Calculated properties

- EuO (Fm-3m, #225): rVV10 net magnetization 3.5 μB per atom; vs measured: saturation moment per atom = 3.5 μB (NaCl type, 0 K)
- danburite (CaSi2B2O8): revPBE E_f -2.6 eV per atom
- Cr23C6 (Fm-3m): AM05 V/N 10 Å^3/atom; vs measured: volume = 10.41 Å³/atom (diffraction)
- A15 V3Ga (Pm-3n): r²SCAN+rVV10 lattice parameter along the a axis 4.798 Å; vs measured: a = 4.817 Å (A15)
- FeB-type LaSi: BLYP net magnetization 0.0 μB per atom
- Cr2SiO4 (Fddd): r²SCAN+rVV10 lattice parameter along the a axis 5.677 Å, b lattice parameter 9.515 Å, unit-cell parameter c 11.102 Å; vs measured: a = 5.701, b = 9.585, c = 11.165 Å (diffraction, on the paper's own axes)
- Mn2SiO4 (Pnma): MS2 spin magnetic moment μS on the manganese atom 4.17 μ_B; vs measured: ordered moment = 2.56 μB (tephroite, single crystal, for Mn, 20 K, M1 site, antiferromagnetic component, in applied magnetic field, polarized neutron diffraction)
- hexagonal Laves phase LaOs2: r²SCAN+rVV10 V/N 19 Å^3/atom; vs measured: LaOs2 (Fd-3m): volume = 19.29 Å³/atom (diffraction)
- Tl3PS4 (Pnma, #62): r²SCAN+D4 E_f -0.5 eV per atom
- Ba4B11O20F (Cmc21), on the r2SCAN structure: CAM-B3LYP calculated Eg (direct) 9.81 eV
- Na2O2 (P-62m, #189): r2SCAN lattice parameter along the a axis 6.181 Å, unit-cell parameter c 4.446 Å; vs measured: a = 6.22, c = 4.47 Å (diffraction)
- orthorhombic YF3: MS2 V/N 12 Å^3/atom; vs measured: volume = 11.95 Å³/atom (diffraction)
- Ta (Im-3m, #229): PBEsol bulk modulus B0 208 GPa; vs measured: bulk modulus = 200 GPa
- VMoO5 (P4/n, #85): LAK lattice parameter along the a axis 6.619 Å, unit-cell parameter c 4.315 Å; vs measured: a = 6.608, c = 4.265 Å
- beta-FeSO4: MS2 spin magnetic moment μS on the iron atom 3.34 μ_B; vs measured: FeSO4 (orthorhombic, Cmcm): ordered moment = 4.1 μB (for Fe, 4.2 K)
- Hf2InC MAX phase: MS2 V/N 17 Å^3/atom
- Ga4SnSe7 (Pc): HSE06 lattice parameter along the a axis 7.617 Å, b lattice parameter 6.727 Å, unit-cell parameter c 13.201 Å, beta 106.12 deg; vs measured: a = 7.577, b = 6.666, c = 13.023 Å (293 K, X-ray diffraction, on the paper's own axes)
- RbY(TeO3)2 (Pnma, #62), single point on the r2SCAN geometry: mBJ calculated Eg (direct) 4.02 eV
- stibnite Sb2S3 (Pnma): HSE06 (remark: the highest of several in any direction) LO phonon frequency at Γ 364 cm⁻¹
- Fe2Mo3O8 (P63mc): r²SCAN0 calculated energy gap 3.0 eV; vs measured: optical gap = 1.0 eV (taken as a direct gap, at room temperature, from a Tauc plot of absorption, on a single crystal)
- NdPO4 (P21/c, #14): r²SCANh bulk modulus B0 129 GPa; vs measured: bulk modulus = 127 GPa (polycrystal)
- cubic Ba2YTaO6: LDA calculated Eg (direct) 3.46 eV; vs measured: band gap = 4.6 eV (powder, diffuse reflectance)
- Tl3VS4 (I-43m, #217): PBE E_f -0.6 eV per atom
- alamosite (PbSiO3): PBE calculated energy gap 3.2 eV